Calculated properties

WC-type NbN
functional: PBE
cell volume per atom: 11 A^3/atom
measured: volume = 10.44 Å³/atom (diffraction)

In₂AlPAs₂ (space group I4̄m2, no. 119)
functional: PBE
lowest zone-center optical phonon frequency (negative if imaginary): 57.95 1/cm

CrMoO₆ (space group Pm, no. 6)
functional: LDA+U
cell volume per atom: 11 A^3/atom

Mg₂TiSiO₆ (space group R3, no. 146)
functional: rigid-ion Morse (force field)
cell volume per atom: 10 A^3/atom